Simulation summary

Crystal  Space group  Case  experiment  Method  Remark  Result
WV₃SeTe₇  R3m  neutral vanadium vacancy (site 2 of 3), 36-atom cell  -  SOGGA  -  maximum site-projected spin moment 0.901 μ_B
VNbO4  C2/m  (110) surface, 3.7 Å film  -  HSE06  -  maximum site-projected spin moment 1.624 μ_B
KAgCl3  C2/c  neutral Ag interstitial, 30-atom cell  -  PBEsol  -  maximum site-projected spin moment 0.119 μ_B
ReCl₂Br₂  Immm  -  -  LDA  -  maximum site-projected spin moment 0.786 μ_B
DyTlSe2  R-3m  -  -  LDA  -  maximum site-projected spin moment 5.004 μ_B
VGaF6  P-1  -  -  PBEsol  -  maximum site-projected spin moment 1.841 μ_B
Pd2CoCuO4  P2/m  -  -  AM05  doubtful: the smearing may have much effect on the result  maximum site-projected spin moment 0.002 μ_B
Cs₂LiAlCl₆  Fm-3m  aluminum-site cadmium, 1 in 4  -  RS-DDH  -  maximum site-projected spin moment 0.063 μ_B
perovskite yttrium orthoferrite (001)  -  7.7 Å film  -  HSE06  doubtful: the run may have ended in a false, metastable or unconverged electronic or spin state  maximum site-projected spin moment 3.945 μ_B
KSr₂RuO₅  Immm  -  -  HSE06  not the ground state  maximum site-projected spin moment 1.817 μ_B
beta-erbium disilicate  -  -  ordered moment = 6.61 μB (C-type thortveitite, monoclinic, for Er, 0.32 K, neutron powder diffraction)  HISS  -  maximum site-projected spin moment 2.965 μ_B
CsInVCl₆  P312  -  -  HISS  not the ground state  maximum site-projected spin moment 2.645 μ_B
Sr₂OTe  P4/nmm  tellurium-site bismuth, 1 in 8  -  r2SCAN  doubtful: differences from other cells or methods may come from unequal k-meshes, smearings or other settings  maximum site-projected spin moment 0.517 μ_B
Ba2UZnO6  Fm-3m  Os substituting for U, 1 in 4  -  PBEsol  doubtful  maximum site-projected spin moment 0.799 μ_B
Cm3CdO4  Pm-3m  -  -  HSEsol  not the ground state  maximum site-projected spin moment 6.563 μ_B; enthalpy of mixing ΔH_mix from the Fm-3m end members CmO and CdO 5.727 meV per atom
Rb₂NaMnH₆  P-3m1  -  -  HSE06  doubtful: differences from other cells or methods may come from unequal k-meshes, smearings or other settings  maximum site-projected spin moment 1.764 μ_B